First-principles data

LDA gives NaHF2 [R-3m] a theoretical VBM–CBM gap of 6.86 eV.
rSCAN predicts that InGaN2 [P3m1] (remark: doubtful: it includes the strain energy of another functional's geometry) has a formation energy from the elements of -0.28 eV/atom.
r²SCAN predicts that RuCuAl2 [P4/mmm] has an electron-phonon resistivity at 300 K of 8.7 uOhm cm.
PBEsol gives Ru3Mo [Pm-3m] a bulk modulus B0 of 327 GPa.
HSE06 predicts that ordered Al0.25Sc0.25In0.5N [R3m] has a theoretical lowest direct bandgap of 2.810 eV.
PET-OMAD-S (machine-learned potential) predicts that AlBP2 [R3m] (remark: without LO-TO splitting) has a highest optical phonon frequency at Γ of 697 cm^-1.
PBEsol on HSE06 bands + SOC predicts that hexagonal InN has a 300 K electron mobility averaged over x, y and z of 4976 cm²/Vs, an electron mobility in the ab plane at 300 K of 5240 cm²/Vs, an electron mobility μe in the c direction at 300 K of 4446 cm²/Vs, a μh (300 K, directional average) of 51.09 cm²/Vs, a basal-plane μp at 300 K of 56.30 cm²/Vs and a hole drift mobility μp (∥ c, T = 300 K) of 40.68 cm²/Vs. As measured, InN (P63mc) has an electron mobility of 3200 cm²/(V s) (wurtzite, 298 K, low doping), an electron mobility of 3200 cm²/(V s) (wurtzite) and a hole mobility of 30 cm²/(V s) (wurtzite, 300 K).
PET-MAD-S 1.6 (machine-learned potential) gives MgBe2N2 [P-3m1] (at 3 GPa) a V/N of 7.4 Å3/atom. When MgBe2N2 (P-3m1) at ambient pressure is measured, the volume is 7.70 Å³/atom (diffraction).
PBE predicts that fluorite-type CoSi2 (at 5 GPa) has a density of states N(E) averaged over approximately EF ± 0.2 eV of 0.339 states/eV per atom and a Fermi velocity averaged over the Fermi surface of 7.508 10⁵ m/s.
MS2 gives Al [Fm-3m] a theoretical VBM–CBM gap of 0.00 eV. Experimentally, it has a band gap of 0 eV (a metal, no gap).
PBEsol gives Sc6InSnC2 [Fm-3m] a V/N of 18.1 Å3/atom.
PBE predicts that Sc2InN3 [P-3m1] has a directionally averaged hole effective mass (harmonic mean) of 0.411 m_0.